## ordered Ti$_{0.5}$Zr$_{0.5}$O$_2$ (Pmc2$_1$), fixed TiGeO$_4$ cell
hybrid DFT (HSE06) results
calculated band gap: 4.75 eV
observed: unstrained Ti0.5Zr0.5O2 (alloy, Pbcn): band gap = 3.65 eV (diffuse reflectance at room temperature)

## InAl$_3$As$_3$P (Pm)
r2SCAN+SOC results
remark: doubtful: it includes the strain energy of another functional's geometry
energy of formation: -0.57 eV per atom

## Ga2AlIn2Sb5 (R3m)
MACE-MPA-0 (machine-learned potential) results
remark: without LO-TO splitting
top optical phonon: 283 cm⁻¹

## intermetallic CrAu$_2$Pd (P4/mmm)
DFT (r2SCAN) results
energy of formation: -0.16 eV per atom